Task: estimate the DFT-r2SCAN result for SrHf20Se12 [P2/m].
Answer: volume 22.0 Å³/atom

Q: What does DFT-r2SCAN give for Zr6CoAl2 [P-62m]?
A: The volume is 20.2 Å³/atom.

Q: What does DFT-r2SCAN give for trigonal SrLa₂W₂ReN₉ [P3c1]?
A: The volume is 12.9 Å³/atom.

Q: What does DFT-r2SCAN give for BaPtSe3 [Pnma]?
A: The volume is 25.6 Å³/atom.

Q: What does DFT-r2SCAN give for trigonal Hf₂Nb₂Ge₂C₃ [P-3m1]?
A: The volume is 14.0 Å³/atom.

Task: estimate the DFT-r2SCAN result for rhombohedral LiBaLaWO₆ [R3].
Answer: volume 13.0 Å³/atom

Task: estimate the DFT-r2SCAN result for Nb4C3Bi2 [P-3m1].
Answer: volume 16.7 Å³/atom

Task: estimate the r2SCAN+rVV10 result for ZnIn2SnSb4 [I-42m].
Answer: volume 32.9 Å³/atom

Q: What does r2SCAN+U+rVV10 give for monoclinic AlV₂F₁₂ (aluminum vanadium fluoride) [P2₁]?
A: The volume is 11.6 Å³/atom.

Q: What does optB86b-vdW give for DyLuCu2O4 [P2/m]?
A: The volume is 15.0 Å³/atom.

Task: estimate the r2SCAN+rVV10 result for orthorhombic intermetallic CsLi₃Ba₃Pt₃ [Cmcm].
Answer: volume 33.4 Å³/atom

As measured, Ga2O3 (C2/m) has a volume of 10.44 Å³/atom (273 K, diffraction).
Task: estimate the DFT-HSE06 result for α-Ga2O3 [R-3c].
Answer: volume 9.6 Å³/atom

Task: estimate the DFT-HSE06 result for rhombohedral Mg₃V₂O₈ (magnesium vanadium oxide) [R-3m].
Answer: volume 10.9 Å³/atom

Q: What does r2SCAN+rVV10 give for Sr3CaBi12 [Im-3m]?
A: The volume is 31.3 Å³/atom.

When Cs2S (Pnma) is measured, the volume is 39.93 Å³/atom (diffraction).
Task: estimate the r2SCAN+rVV10 result for tetragonal Cs₂S (cesium sulfide) [I4/mcm].
Answer: volume 41.5 Å³/atom

Measurements on AsO2 (Pnma) find a volume of 13.63 Å³/atom (diffraction).
Task: estimate the r2SCAN+rVV10 result for monoclinic AsO₂ [P2₁].
Answer: volume 15.3 Å³/atom

Q: What does r2SCAN+rVV10 give for La5InSe4 [I4/m]?
A: The volume is 29.6 Å³/atom.

Task: estimate the DFT-r2SCAN result for monoclinic KBa₆GdZr₂Ti₆O₂₄ [Cm].
Answer: volume 13.3 Å³/atom

Task: estimate the DFT-r2SCAN result for monoclinic Ca₂NiTeO₆ [P2₁/c].
Answer: volume 11.6 Å³/atom

Q: What does DFT-r2SCAN give for HfBe2C2 [P-3m1]?
A: The volume is 9.2 Å³/atom.

Experimentally, Y5Ge4 (Pnma) has a volume of 24.04 Å³/atom (298 K, diffraction).
Task: estimate the DFT-r2SCAN result for rhombohedral Y₅Ge₄ (yttrium germanide) [R3].
Answer: volume 25.3 Å³/atom

Q: What does DFT-PBEsol give for monoclinic ZrTa₂C₃ (zirconium tantalum carbide) [C2/m]?
A: The volume is 11.4 Å³/atom.

Task: estimate the HSEsol result for LiSr8Co14RuO32 [Pm].
Answer: volume 10.8 Å³/atom

Q: What does r2SCAN+rVV10 give for monoclinic CsHf₂Te₃Se [P2₁/m]?
A: The volume is 35.6 Å³/atom.

Task: estimate the r2SCAN+rVV10 result for triclinic Zn₂Be₈Se₇S₃ [P1].
Answer: volume 17.1 Å³/atom

In experiments on B (R-3m), the volume is 7.32 Å³/atom (diffraction).
Task: estimate the DFT-r2SCAN result for alpha-rhombohedral B.
Answer: volume 7.2 Å³/atom

Task: estimate the r2SCAN+rVV10 result for monoclinic Mg(BF₄)F [C2/c].
Answer: volume 11.2 Å³/atom

Q: What does DFT-r2SCAN give for hexagonal Th₂CoSi₃ (thorium cobalt silicide) [P6/mmm]?
A: The volume is 19.8 Å³/atom.

Task: estimate the r2SCAN+rVV10 result for trigonal Y₇Ni₄Sb₃Te₆ [P31m].
Answer: volume 27.3 Å³/atom

Q: What does r2SCAN+rVV10 give for tetragonal CsCuMoTe₄ (cesium copper molybdenum telluride) [I-4]?
A: The volume is 33.7 Å³/atom.

Q: What does r2SCAN+rVV10 give for CuHgBeAlTe4 [I-4]?
A: The volume is 27.4 Å³/atom.

Task: estimate the r2SCAN+rVV10 result for monoclinic Cu₂ReCl₆ (copper rhenium chloride) [P2₁/c].
Answer: volume 21.3 Å³/atom